Task: estimate the DFT (LDA) result for a two-dimensional (2D) nanosheet of Sn2SSe3 [Cm, #8] (3L) (remark: doubtful).
Answer: electron affinity χ 5.5 eV

Task: estimate the DFT (r2SCAN) result for the (11-20) surface of NbVC [P3m1] (7.5 Å film).
Answer: γ_surf 3.2 J m-2

Task: estimate the MACE-MPA-0 (machine-learned potential) result for Sn replacing In in LaPd2In [P63/mmc, #194] (1 out of 8).
Answer: energy of substitution -0.3 eV

Task: estimate the HSE06@PBE result for a (0 1 0) slab of In2AlPAs2 [Cm, #8] (8.4 Å thick film).
Answer: VBM depth below vacuum 5.6 eV

Task: estimate the PET-OMat-S (machine-learned potential) result for Mg replacing Sb (next to 3 S and 3 Te) in GeSb2S2Te2 [R3m, #160] (1 out of 8) (remark: doubtful: it includes the strain energy of another functional's geometry).
Answer: energy of substitution -2.0 eV

Q: What does MACE-MPA-0 (machine-learned potential) give for SiGe2N4 [I-42d, #122]?
A: The enthalpy of mixing ΔH_mix from the I-43d end members Ge3N4 and Si3N4 is 4.952 meV per atom.

Q: What does DFT-PBE give for Ti substituting for Sc (site 1 of 2) in Sc3In2N5 [C2/m] (16.7% Ti) (remark: doubtful: the moment doesn't fit the electron count, so bands are partly filled on this k-mesh)?
A: The cell spin magnetic moment is 0.541 μB and the maximum site-projected spin moment is 0.325 μB.

Task: estimate the DFT (r2SCAN) result for a (1 0 0) slab of In4GaP2As3 [Imm2, #44] (6.4 Å thick film).
Answer: VBM depth below vacuum 5.2 eV

Task: estimate the DFT (LDA) result for a (1 0 0) slab of YRh2Si2 [I4/mmm, #139] (8.0 Å thick film).
Answer: E_vac − EF 4.2 eV

Task: estimate the DFT-PBEsol result for a thin film exposing the (110) face of WGeSi (≈9 Å thick, Ge → Ta substitution at the outermost Ge sites).
Answer: E_vac − EF 4.6 eV

Task: estimate the DFT-PBE result for Sn substituting for Al in BaAlGe [P-6m2] (under +2.25% of biaxial strain in the (0001) plane (on the ordered crystal's own axes), 1 in 8).
Answer: unit cell dimension a 4.482 angstrom, unit-cell parameter c 5.117 angstrom, average distance from the dopant site to its 3 nearest neighbors 2.745 angstrom and relative change in volume per atom 0.163 %

Task: estimate the DFT (LDA) result for TaNbN2Br2 [P3m1, #156].
Answer: DOS near EF (about ±0.4 eV) 0.423 states/eV per atom and enthalpy of mixing ΔH_mix from the P3m1 end members NbNBr and TaNBr -17.82 meV per atom

Task: estimate the MACE-MPA-0 (machine-learned potential) result for V substituting for Hf in HfZrTi2N4 [Cmmm] (1 in 4).
Answer: energy of substitution 1.5 eV

Task: estimate the DFT-PBEsol result for Fe5Co2MnPtNi [Pm, #6] (remark: doubtful).
Answer: ΔEf 0.0 eV/atom

Task: estimate the DFT-PBEsol result for Pd substituting for Au in A15 Zr3Au [Pm-3n] (1 in 8).
Answer: energy of substitution 0.3 eV

Q: What does DFT-PBEsol give for a (0 1 0) slab of MgCdZn2O4 [Cm, #8] (6.6 Å thick film)?
A: The average nearest-neighbor distance is 1.937 angstrom, the film thickness measured between the outermost atomic centers is 5.252 angstrom and the separation of the closest pair of atoms is 1.874 angstrom.

Q: What does DFT-PBE give for the (001) surface of ramsdellite MnO2 [Pnma] (9.2 Å film) (remark: not the ground state)?
A: The maximum site-projected spin moment is 2.403 μB.

Task: estimate the SCAN result for Al4As2PSb [Pm, #6].
Answer: electron effective mass 0.29 m0

Q: What does PBE+D3(BJ) give for As replacing S (next to 3 Ti) in TiMoS4 [P-6m2, #187] (1 out of 16)?
A: The DOS near EF (about ±0.4 eV) is 0.325 states/eV per atom.

Q: What does DFT (LDA) give for ZrCo6Si4Ge2 [P3m1]?
A: The enthalpy of mixing ΔH_mix from the P6/mmm end members ZrCo6Ge6 and ZrCo6Si6 is -3.105 meV per atom.

Q: What does hybrid DFT (HSE06) give for In5GaAsP2Sb3 [Pm, #6] (remark: doubtful: it includes the strain energy of another functional's geometry)?
A: The enthalpy of mixing ΔH_mix from the Pm end members In5GaAs3Sb3 and In5GaP3Sb3 is 4.594 meV per atom.

Q: What does DFT-PBEsol give for a neutral In-on-Al antisite (site 2 of 2) in InGa2Al2N5 [Cm, #8] (30-atom cell, chemical potentials of the pure elements) (remark: doubtful: it relaxed to a cell whose proportions differ from the given one's by over 8%)?
A: The energy of formation is 2.9 eV.

Task: estimate the DFT-PBEsol result for zinc-blende InSb [F-43m].
Answer: volume 34 Å3/atom
In experiments on InSb (F-43m), the volume is 33.85 Å³/atom (diffraction).

Q: What does DFT-PBE give for Ge2ScGaTe5 [P3m1, #156]?
A: The DOS near EF (about ±0.4 eV) is 0.374 states/eV per atom.